DFT results

[DFT-PBEsol] palladium ditelluride (PdTe2) (P-3m1): calculated band gap = 0.00 eV [experimental value: band gap 0 eV (C6, a metal, no gap)]
[DD-r2SCANH+SOC] CGa4F6O (R3m), at 1 GPa: calculated band gap = 5.89 eV
[DFT-HSE06] Ta4Pt5Pd (P4/mmm), +4.5% uniaxial strain along [100], other dimensions held: calculated band gap = 0.00 eV
[PBEsol+DMFT] VSn3S4Te4 (P3m1): calculated band gap = 0.00 eV
[GW (G0W0@r2SCAN)] PbBe2ZnSe4 (Pm): calculated band gap = 1.26 eV
[DFT-PBEsol] D019 GaFe3: calculated band gap = 0.00 eV
[HISS] C16H11ClO (P1), +1.5% uniaxial strain along [010]: calculated band gap = 3.40 eV
[DD-PBE0] SbO2IF8 (P2_1/c), at 6 GPa: calculated band gap = 6.98 eV
[PBEsol+DMFT] FeLaSi2 (Cmcm): calculated band gap = 0.00 eV
[DFT-HSE06] WNb2Si3C6 (P3m1), -2% uniaxial strain along [1-100]: calculated band gap = 0.00 eV
[DFT-r2SCAN] SnSr3Te4 (Pmm2), +1% uniaxial strain along [001]: calculated band gap = 1.13 eV
[r2SCAN-L] Sc2Pr2PbO7 (I4/mmm), at 6 GPa: calculated band gap = 0.00 eV
[PBE0] Al3InAs3P (Amm2): calculated band gap = 2.51 eV
[DFT-HSE06] silver indium selenide (AgInSe2) (Pmn2_1): calculated band gap = 0.00 eV [experimental value: AgInSe2 (chalcopyrite, I-42d): band gap 1.24 eV]
[DFT-PBEsol] hexagonal gallium phosphide: calculated band gap = 1.30 eV [experimental value: GaP (P63mc): band gap 2.19 eV (nanostructure, film, 10 K, photoluminescence excitation)]
[mTASK] MgSr2Te3 (P-3m1), P3m1 order with 17% unlike pairs: calculated band gap = 2.95 eV
[revTPSS] LaCN2Cl (P2_1/m), -2.4% biaxial strain in the (001) plane: calculated band gap = 3.40 eV
[DFT-HSE06] Sn3P4 (P-43m), at 2 GPa: calculated band gap = 1.37 eV
[PBEsol+DMFT] Ta2NbGe2Si4 (Fmm2): calculated band gap = 0.00 eV
[PBEsol+D3] tetrafluoroethylene (C2F4) (P2_1/c), at 6 GPa: calculated band gap = 5.11 eV
[DFT-HSE06] Ga5In2Sb7 (R3m): calculated band gap = 0.28 eV
[DFT-HSE06] Bi4CuAu4 (I-42m): calculated band gap = 0.00 eV
[DFT-HSE06] Mo6WTa2 (C2/m), +1% uniaxial strain along [001]: calculated band gap = 0.00 eV
[r2SCAN0] Mg2Be4Se3Te3 (P3m1), on the lattice of Cd2Be4Se3Te3: calculated band gap = 2.97 eV